TaNbTiN<sub>3</sub> (space group P-6m2), [11-20] axis strained uniaxially by -1%
functional: DFT-PBE
average DOS within approximately ±0.4 eV of the Fermi level: 0.357 states/eV per atom
E<sub>strained</sub> − E<sub>unstrained</sub>: 1.700 meV per atom
σ (uniaxial, tension positive): -5.176 GPa

Ge<sub>9</sub>Si<sub>5</sub> (space group R3m)
functional: RPBE
m<sub>e</sub>*: 0.26 m0

orthorhombic BaTiO<sub>3</sub>, uniaxial strain ∥ [001]: +1.5%, transverse dimensions constant
functional: hybrid DFT (HSE06)
theoretical energy gap: 3.6 eV
experiment: BaTiO3 (P4mm): band gap 3.3 eV (n-type)

TiSi (space group Fm-3m)
functional: DFT (r2SCAN)
bulk modulus B<sub>0</sub>: 120 GPa

α-Cs<sub>3</sub>Sb<sub>2</sub>Cl<sub>9</sub> (space group P321), (11-20) in-plane biaxial strain of -1.5%
functional: DFT-PBE
harmonic average of the effective mass of holes over crystal directions: 0.931 m0
E<sub>strained</sub> − E<sub>unstrained</sub>: 1.087 meV per atom
half-trace of the in-plane stress tensor (compression negative): -0.268 GPa

MgCd<sub>2</sub>Se<sub>3</sub> (space group P2<sub>1</sub>), [010] axis strained uniaxially by -0.5%
functional: DFT-PBEsol
remark: doubtful: it relaxed to a cell whose proportions differ from the given one's by over 8%
m<sub>e</sub>*: 0.11 m0

α′-FeCo
functional: DFT-PBE
crystallographic density D<sub>x</sub>: 8.300 g/cm3
average nearest-neighbor distance: 2.462 Å
cell length a: 2.842 Å
average distance from the Fe site to its 8 nearest neighbors: 2.462 Å
experiment: density 8.2 g/cm³ (wairauite), a = 2.857 Å (CsCl type)

AsSbSTe<sub>2</sub> (space group R3m)
functional: PBE+D3(BJ)
formation energy: -0.1 eV atom⁻¹

Al<sub>6</sub>P<sub>5</sub>N (space group P31m)
functional: DFT-PBE
mean atomic volume: 19 Å^3/atom

SbBiO4 (space group Cmcm)
functional: DFT-PBEsol
remark: doubtful
harmonic average of the effective mass of holes over crystal directions: 1.141 m0

BiSbSe2Te (space group R3m), -1.5% biaxial strain in the (0001) plane
functional: PBE+D3(BJ)
cell length a: 4.109 Å
lattice parameter c: 29.23 Å
crystallographic density D<sub>x</sub>: 7.184 g/cm3
average nearest-neighbor distance: 2.893 Å
minimum first-shell coordination distance d<sub>min</sub> of Sb: 2.810 Å
largest Sb–ligand distance in the first coordination shell: 3.125 Å
experiment: unstrained BiSbSe2Te (R3m): a = 4.16, c = 29.41 Å (powder XRD of crushed crystals)

Ag<sub>3</sub>Mn<sub>2</sub>FeO<sub>6</sub> (space group P-3m1)
functional: PBE+U
formation energy: -1.3 eV atom⁻¹

ZrMoS4 (space group P-6m2), -0.8% biaxial strain in the (0001) plane
functional: PBE+D3(BJ)
lattice strain perpendicular to the (0001) planes: 0.239 %

Ga<sub>2</sub>AlP<sub>3</sub> (space group Cc)
functional: DFT-PBEsol
formation energy: -0.5 eV atom⁻¹

Zr<sub>2</sub>CTe<sub>2</sub> (space group I4/mmm)
functional: DFT-PBE
remark: doubtful: it includes the strain energy of another functional's geometry
formation energy: -0.6 eV atom⁻¹

HfCoNiSi<sub>2</sub> (space group I-4m2), (110) in-plane biaxial strain of +1.2%
functional: DFT-PBEsol
lattice strain perpendicular to the (110) planes: -0.968 %